Calculated properties

PBE gives IrCuAl2 (P4/mmm) a volume of 14 Å³/atom.

PBE predicts that Ni<sub>3</sub>Hf<sub>2</sub>S<sub>2</sub> (R-3m) has a volume of 15 Å³/atom.

PBEsol predicts that rock-salt HfC (Fm-3m) has a volume of 12 Å³/atom.

optB86b-vdW gives B2 ScAg a volume of 20 Å³/atom. Experimentally, it has a volume of 19.86 Å³/atom (diffraction).